DFT results

- cooperite (platinum monosulfide), +1.5% uniaxial strain along [001]: PET-OMAD-S (machine-learned potential) volume 18.3 Å³ per atom; vs experiment: unstrained PtS (P42/mmc): volume 18.36 Å³/atom (diffraction)